Simulation summary

DD-r2SCANH gives the point defect Sn$_{Ga}$ in Sr$_2$CuGaO$_3$S in P4/nmm (Sn doping level: 25%) (remark: doubtful) a calculated widest gap near the Fermi level of 0.749 eV, a net spin moment of the cell of 0.500 μB and a largest spin moment on one atom of 0.081 μB. When undoped Sr2CuGaO3S (P4/nmm) is measured, the band gap is 2.43 eV (powder, diffuse reflectance).
DFT-PBEsol gives the point defect V$_{S}$ (q = 0) in ordered HgS$_{0.25}$Se$_{0.5}$Te$_{0.25}$ in I-42m (32-atom host supercell, chemical potentials taken from the elemental phases) a formation energy of 1.90 eV.
DFT-r2SCAN predicts that ordered FeIn$_{0.5}$Ga$_{1.5}$Se$_4$ in C2 has a largest spin moment on one atom of 3.359 μB.
DSH gives the point defect Al$_{B}$ in Ca$_3$BPO$_3$ in P6$_3$/mmc (on 1 of 6 sublattice sites) a calculated widest gap near the Fermi level of 3.478 eV and a calculated gap between filled and empty levels of 3.478 eV.